{"compound": "hexagonal bismuth bromide", "space_group": "P6_322, hexagonal", "system": "(0001) in-plane biaxial strain of -4.5%, no out-of-plane cell relaxation", "method": "r²SCAN+D3(BJ)", "reciprocal of the direction-averaged inverse hole effective mass [mₑ]": 2.228, "energy difference ΔE with respect to the unstrained lattice [meV/atom]": 31.80, "average of the two in-plane principal stresses (tension taken as positive) [GPa]": -3.852}
{"compound": "ordered Mg0.5Cd0.5Cl2", "system": "2D sheet, at the lattice parameters of MgZnCl4", "method": "PBE+D3", "IP [eV]": 7.96}
{"compound": "YBiTe2", "space_group": "P3m1", "method": "PBE+D3(BJ)", "lattice parameter a [Å]": 4.254, "c lattice constant [Å]": 24.83, "mass per unit volume [g/cm3]": 7.081, "nearest-neighbor distance averaged over all atoms [Å]": 3.053, "minimum distance from Te to its nearest neighbors [Å]": 2.966, "largest Te–ligand distance in the first coordination shell [Å]": 3.354}
{"compound": "orthorhombic ordered Al0.25Sc0.5In0.125Ga0.125N", "space_group": "Cmmm, orthorhombic", "method": "PBEsol", "calculated E_g [eV]": 0.78}
{"compound": "orthorhombic WVO5", "space_group": "Amm2, orthorhombic", "method": "PBEsol", "N(E) within ~0.2 eV of E_F [states/eV per atom]": 0.386, "DOS spin polarization near E_F [%]": 69.35, "largest on-site spin moment [μ_B]": 0.696}
{"compound": "tetragonal RhTbSi3", "space_group": "I4mm, tetragonal", "system": "(001) in-plane biaxial strain of +1.5%, no out-of-plane cell relaxation", "method": "PBE", "N(E) within ~0.2 eV of E_F [states/eV per atom]": 2.184, "DOS spin polarization near E_F [%]": -86.11, "largest on-site spin moment [μ_B]": 5.701, "energy difference ΔE with respect to the unstrained lattice [meV/atom]": 37.30, "average of the two in-plane principal stresses (tension taken as positive) [GPa]": 3.856}
{"compound": "hexagonal MoSeTe", "space_group": "P6_3mc, hexagonal", "method": "LDA", "remark": "doubtful: it includes the strain energy of another functional's geometry", "energy measured from that of the P-6m2 ordering with an unlike-pair fraction of 0% [meV/atom]": -8.347}
{"compound": "trigonal WVS2Se2", "space_group": "P3m1, trigonal", "method": "PBE+D3(BJ)", "atomic volume [Å^3/atom]": 18.2}
{"compound": "rhombohedral Al2LuLaO6", "space_group": "R32, rhombohedral", "system": "-2.4% isotropic strain within the (0001) plane", "method": "r2SCAN", "CBM effective mass [mₑ]": 1.26}
{"compound": "tetragonal ordered AlSb0.5As0.5", "space_group": "P-4m2, tetragonal", "method": "PBE", "CBM effective mass [mₑ]": 0.11}
{"compound": "tetragonal Sn2Pb3O7", "space_group": "I4/mmm, tetragonal", "system": "pressurized to 15 GPa", "method": "PBEsol", "lattice parameter a [Å]": 3.957, "c lattice constant [Å]": 20.26, "mass per unit volume [g/cm3]": 10.16, "nearest-neighbor distance averaged over all atoms [Å]": 2.108, "minimum distance from O to its nearest neighbors [Å]": 1.979, "largest O–ligand distance in the first coordination shell [Å]": 2.031}
{"compound": "InGaSeTe", "space_group": "R3m", "method": "rev-vdW-DF2", "atomic volume [Å^3/atom]": 30.3}
{"compound": "tetragonal ordered Ga0.5Al0.5P", "space_group": "P-4m2, tetragonal", "system": "uniaxially strained by -0.75% along [001]", "method": "LDA", "atomic volume [Å^3/atom]": 20.0}
{"compound": "GeSi2C2Sn", "space_group": "Cm", "method": "PBEsol", "minimum distance from Si to its nearest neighbors [Å]": 1.889, "largest Si–ligand distance in the first coordination shell [Å]": 1.996}
{"compound": "orthorhombic VTaTi2Si4", "space_group": "Pmm2, orthorhombic", "method": "PBE", "mass per unit volume [g/cm3]": 6.237, "nearest-neighbor distance averaged over all atoms [Å]": 2.569, "lattice parameter a [Å]": 3.494, "lattice parameter b [Å]": 7.561, "c lattice constant [Å]": 4.433, "mean bond length between the Ta site and its 12 nearest neighbours [Å]": 2.774}
{"compound": "trigonal Mo2FeCsO8", "space_group": "P-3m1, trigonal", "method": "SCAN", "net magnetic moment μ [μB/atom]": 0.42}
{"compound": "FeB-type zirconium monosilicide", "system": "-1.5% isotropic strain within the (001) plane", "method": "PET-OMat-S (machine-learned potential)", "atomic volume [Å^3/atom]": 17.3, "experiment": "unstrained ZrSi (Pnma): volume 17.41 Å³/atom (diffraction)"}
{"compound": "rhombohedral BeGeS3", "space_group": "R3m, rhombohedral", "system": "-2.4% isotropic strain within the (0001) plane", "method": "PBE+D3(BJ)", "lattice parameter a [Å]": 3.340, "c lattice constant [Å]": 27.71, "mass per unit volume [g/cm3]": 3.308, "nearest-neighbor distance averaged over all atoms [Å]": 2.205, "minimum distance from S to its nearest neighbors [Å]": 1.929, "largest S–ligand distance in the first coordination shell [Å]": 2.391}
{"compound": "cubic ordered Mg0.5Cd0.5In2S4", "space_group": "F-43m, cubic", "system": "at the lattice parameters of MgCdIn4Se8", "method": "LDA", "calculated minimum direct band gap [eV]": 0.680}
{"compound": "In3Ga2P5", "space_group": "R3m", "method": "PBEsol", "CBM effective mass [mₑ]": 0.07}
{"compound": "ScGaAlN3", "space_group": "Cmcm", "method": "SevenNet-l3i5 (machine-learned potential)", "incompressibility [GPa]": 217}
{"compound": "LiCAF (LiCAF)", "system": "+1.5% isotropic strain within the (0001) plane", "method": "PBEsol", "calculated minimum direct band gap [eV]": 7.700, "experiment": "unstrained LiCaAlF6 (Li2ZrF6 type, P-31c): band gap 12.65 eV"}
{"compound": "monoclinic ordered Hf0.75Zr0.25Se2", "space_group": "P2/m, monoclinic", "system": "+1.5% isotropic strain within the (100) plane", "method": "PBE+D3(BJ)", "energy difference ΔE with respect to the unstrained lattice [meV/atom]": 4.439, "average of the two in-plane principal stresses (tension taken as positive) [GPa]": 1.966}
{"compound": "Fe2B", "space_group": "I4/mcm", "method": "PBE", "atomic volume [Å^3/atom]": 9.2, "experiment": "volume 9.24 Å³/atom (diffraction)"}